First-principles data

- YFe2GeSi (space group I4mm), +0.75% biaxial strain in the (001) plane: DFT (r2SCAN) (remark: doubtful: it relaxed to a cell whose proportions differ from the given one's by over 8%) net magnetic moment μ 1.02 Bohr magnetons per atom
- LaCo4Ga (space group Cmmm): DFT (PBEsol) net magnetic moment μ 0.67 Bohr magnetons per atom
- NiPt2Zn (space group P4/mmm): DFT-LDA net magnetic moment μ 0.00 Bohr magnetons per atom
- LiCo2GaO4 (space group I-42m): ωB97X net magnetic moment μ 0.00 Bohr magnetons per atom
- NbCoNiAl (space group F-43m), under 6 GPa: mBEEF net magnetic moment μ 0.41 Bohr magnetons per atom
- Ni5Pb (space group R32), same cell size and shape as Pd5Pb: PBEsol+SOC net magnetic moment μ 0.31 Bohr magnetons per atom
- Co2NiIn2 (space group R3m): r2SCAN+rVV10 net magnetic moment μ 0.73 Bohr magnetons per atom
- CaMnF6 (space group R-3), (0001)-plane biaxial strain: +1.5%, cell clamped out of plane: r2SCAN+rVV10 (remark: doubtful: it relaxed to a cell whose proportions differ from the given one's by over 8%) net magnetic moment μ 0.38 Bohr magnetons per atom
- CoRu3Ni4 (space group P4/mmm): DFT (PBEsol) net magnetic moment μ 0.33 Bohr magnetons per atom
- CoNi2Ga (space group P4/mmm), uniaxial strain ε = -1% along [001]: DFT (r2SCAN) net magnetic moment μ 0.55 Bohr magnetons per atom
- TiAgF6 (space group P-1), +0.5% biaxial strain in the (001) plane: BLYP net magnetic moment μ 0.12 Bohr magnetons per atom
- paramontroseite VO2 (space group Pnma), -1% biaxial strain in the (001) plane: hybrid DFT (HSE06) net magnetic moment μ 0.33 Bohr magnetons per atom
- Cu2Fe2Te3S (space group C2): DFT (PBEsol) (remark: not the ground state) net magnetic moment μ 0.61 Bohr magnetons per atom
- FeN4 (iron tetranitride) (space group P-1): vdW-DF net magnetic moment μ 0.01 Bohr magnetons per atom
- antiperovskite Er3InN: hybrid DFT (HSE06) net magnetic moment μ 1.84 Bohr magnetons per atom
- CoPtGe (space group F-43m), same cell size and shape as RhPtGe: DFT (PBEsol) (remark: doubtful) net magnetic moment μ 0.00 Bohr magnetons per atom
- Co3N (tricobalt nitride) (space group P6322), biaxially strained by -0.75% in the (11-20) plane: AM05 net magnetic moment μ 0.61 Bohr magnetons per atom
- Co2MnNiB2 (space group Fmm2), +2.25% shear deformation between [001] and [100]: DFT (PBEsol) net magnetic moment μ 0.77 Bohr magnetons per atom
- CuMnAs (space group P4/nmm), -3% biaxial strain in the (001) plane, other dimensions held: DFT (PBEsol) (remark: not the ground state) net magnetic moment μ 0.75 Bohr magnetons per atom
- Cu3Co (space group Pmmm): r2SCAN-L net magnetic moment μ 0.41 Bohr magnetons per atom
- NaIrF6 (space group R-3): SCAN+rVV10 net magnetic moment μ 0.25 Bohr magnetons per atom
- VSnS2Se2 (space group P-3m1): hybrid DFT (HSE06) net magnetic moment μ 0.17 Bohr magnetons per atom
- TaPd2Ni (space group P4/mmm): r2SCAN-L net magnetic moment μ 0.19 Bohr magnetons per atom
- Co4Ni6CuAg (space group I4/mmm): DFT (PBEsol) net magnetic moment μ 0.86 Bohr magnetons per atom
- Fe2B (diiron boride) (space group C2/m): AM05 net magnetic moment μ 1.29 Bohr magnetons per atom [measured: Fe2B (I4/mcm): saturation moment per atom = 1.27 μB (extrapolated to 0 K)]
- Cu3NCl2I (space group Pm): DFT (PBEsol) net magnetic moment μ 0.10 Bohr magnetons per atom
- Heusler Co2MnGa, uniaxial strain ε = +1.6% along [110]: optB86b-vdW net magnetic moment μ 1.02 Bohr magnetons per atom [measured: unstrained Co2MnGa (Fm-3m): saturation moment per atom = 1.035 μB (5 K, magnetometry)]
- Sr2YFeO6 (space group Fm-3m): hybrid DFT (HSE06) (remark: not the ground state) net magnetic moment μ 0.30 Bohr magnetons per atom
- Fe2CoGa (space group F-43m): hybrid DFT (HSE06) net magnetic moment μ 1.90 Bohr magnetons per atom [measured: Fe2CoGa (L2_1, Fm-3m): saturation moment per atom = 1.27 μB]
- MnHfF6 (space group R-3): DFT (r2SCAN) net magnetic moment μ 0.62 Bohr magnetons per atom
- LaMn2Si2 (space group I4/mmm): DFT (PBEsol) net magnetic moment μ 0.67 Bohr magnetons per atom [measured: saturation moment per atom = 0.616 μB (ThCr2Si2 type, powder, 4.2 K, at 20 kOe, Faraday method)]
- Mg3VO4 (space group P2/c), -3.6% biaxial strain in the (100) plane, other dimensions held: DFT (r2SCAN) net magnetic moment μ 0.00 Bohr magnetons per atom